Computed values

crystal; space group; theory; remark; calculated E_gap [eV]; measured
Ga₂In₂HgAs₄S; No. 160; hybrid DFT (HSE06); -; 0.42; -
scheelite-type MoSrO₄; -; hybrid DFT (HSE06); -; 5.25; -
MgNd₃O; No. 221; r2SCAN+rVV10; 4f levels left out; 0.00; -
BeZn₂CaO₄; No. 121; DD-r2SCANH with spin-orbit coupling; -; 5.09; -
BeLi₂SiS₄; No. 82; DD-r2SCANH; -; 5.00; -
β-V₂O₅; No. 11; hybrid DFT (HSE06); -; 2.89; V2O5 (Pmmn): band gap = 2.1 eV
Ag₂SiTeS₂; No. 36; HSE06+D3; -; 2.34; -
Ca3La3(BO3)5; P63mc; hybrid DFT (HSE06); -; 6.54; -
Sb₂P₃Te₉; No. 14; hybrid DFT (HSE06); -; 1.15; -
AlCu₂S₃; No. 9; DFT (r2SCAN); -; 0.00; -
Sn₂Zn₂Sb₃P; No. 5; r2SCAN+rVV10; -; 0.29; -
TmNdTe₃; No. 62; hybrid DFT (HSE06); 4f levels left out; 0.36; -
4H-MnBaO₃; No. 194; r2SCAN+U; -; 2.22; -
Be2SnGeSb4; I-4; r2SCANh; -; 0.63; -
HfNiF₆; No. 225; hybrid DFT (HSE06); -; 6.65; -
24R-SiC; R3m; hybrid DFT (HSE06); -; 2.61; band gap = 2.73 eV (24R, 8 K, exciton energy gap)
MnCaSe₂; No. 115; DFT (r2SCAN); -; 2.51; -
Ta₂Te₄O₁₃; No. 7; TASK; -; 3.72; -
columbite-(Mn) (Nb₂MnO₆); -; hybrid DFT (HSE06); -; 3.43; -
NbTl₂RbO₄; No. 44; DFT (r2SCAN); -; 3.28; -
W₂InRbO₈; No. 164; DD-r2SCANH with spin-orbit coupling; -; 8.45; -
MnBa₂Se₃; No. 62; r2SCAN+rVV10; -; 1.87; -
HgCd4Te5; R3m; r2SCANh; -; 1.06; HgCd4Te5 (alloy, F-43m): band gap = 1.05 eV (300 K, optical transmission)
GaSiO₃; No. 88; hybrid DFT (HSE06); -; 4.61; -
Ru₂Ta; No. 62; r2SCAN+rVV10; -; 0.00; -
WBa₃O₆; No. 225; DD-r2SCANH with spin-orbit coupling; -; 5.02; -
Ag2InAlSe2S2; C2; hybrid DFT (HSE06); -; 1.96; -
Cu2CdSiSeS3; Cm; hybrid DFT (HSE06); -; 2.13; -
PtAgO₂; No. 10; evGW0; -; 1.55; -
SnZn₃Cs₂P₄; No. 21; hybrid DFT (HSE06); -; 0.86; -
CuLi₂Sb; No. 216; DFT (PBEsol); -; 0.45; -
Mn₂MgSb₂; No. 164; hybrid DFT (HSE06); -; 1.05; -